[PBE+D3] Ca2Au2Pb (space group P4/mbm, No. 127) (remark: doubtful: it includes the strain energy of another functional's geometry): ΔHf = -0.71 eV/atom
[r2SCAN meta-GGA] Mg3La (space group Fm-3m, No. 225) (remark: doubtful: it includes the strain energy of another functional's geometry): ΔHf = -0.15 eV/atom [experiment: formation enthalpy = -12.9 kcal/mol (298 K)]
[LDA+SOC] GeSb2STe3 (space group R3m, No. 160) (remark: doubtful: it includes the strain energy of another functional's geometry): ΔHf = -0.14 eV/atom
[PET-OMat-S (machine-learned potential)] AuCrS2 (space group R-3m): ΔHf = -0.53 eV/atom
[r2SCAN meta-GGA] Sc2InAl2N5 (space group Imm2) (remark: doubtful: it includes the strain energy of another functional's geometry): ΔHf = -1.35 eV/atom
[MACE-MPA-0+D3(BJ) (machine-learned potential)] ordered InSe0.75S0.25 (space group Pm, No. 6): ΔHf = -0.52 eV/atom
[DFT (PBEsol)] ordered Sc0.6Al0.4N (space group Immm, No. 71): ΔHf = -1.68 eV/atom
[DFT-LDA] Ni8Ag2Cu2Sn3Sb (space group I4/mmm): ΔHf = -0.06 eV/atom
[DFT (PBE)] BaSrZr2O6 (space group Cmmm, No. 65): ΔHf = -3.27 eV/atom
[SevenNet-l3i5 (machine-learned potential)] Zn6MoWN8 (space group Pm, No. 6): ΔHf = -0.26 eV/atom
[WC] 3C-SiC (space group F-43m) (remark: doubtful: it includes the strain energy of another functional's geometry): ΔHf = -0.27 eV/atom [experiment: formation enthalpy = -65.3 kJ/mol (cubic, beta, 298.15 K)]
[DFT (PBEsol)] NbW3 (space group Cmmm, No. 65): ΔHf = -0.05 eV/atom
[DFT (PBEsol)] ordered ZnSe0.75S0.25 (space group P-43m, No. 215): ΔHf = -0.70 eV/atom
[DFT (PBEsol)] YAl3N4 (space group Pmmm, No. 47): ΔHf = -1.24 eV/atom
[DFT (PBE)] CuMg2GaS4 (space group I-42m, No. 121): ΔHf = -0.99 eV/atom
[DFT (PBE)] AlB2 (space group P6/mmm): ΔHf = -0.05 eV/atom [experiment: formation enthalpy = -67 kJ/mol (hexagonal)]
[r2SCAN meta-GGA] spinel MgIn2O4 (remark: doubtful: it includes the strain energy of another functional's geometry): ΔHf = -2.12 eV/atom
[DFT (PBE)] Zr4PtPd3Ge4 (space group Pm, No. 6): ΔHf = -0.93 eV/atom
[PET-MAD-S 1.6 (machine-learned potential)] ordered W0.2Mo0.8 (space group Fmmm, No. 69): ΔHf = 0.00 eV/atom
[revPBE+D3(BJ)] InTe (space group R3m) (remark: doubtful: it includes the strain energy of another functional's geometry): ΔHf = -0.24 eV/atom [experiment: InTe (I4/mcm): formation enthalpy = -17.2 kcal/mol (298 K)]
[DFT (PBEsol)] Cu3Au-type TiZn3: ΔHf = -0.21 eV/atom
[DFT (PBE)] A-type La2O3: ΔHf = -3.40 eV/atom [experiment: formation enthalpy = -1790 kJ/mol (298 K, thermochemical tables)]
[r2SCAN meta-GGA] Zr3MoC4 (space group R-3m, No. 166): ΔHf = -0.80 eV/atom
[PET-OMat-S (machine-learned potential)] YMoSe3 (space group P3m1, No. 156), two-dimensional structure, 1-layer (remark: doubtful: it includes the strain energy of another functional's geometry): ΔHf = -0.76 eV/atom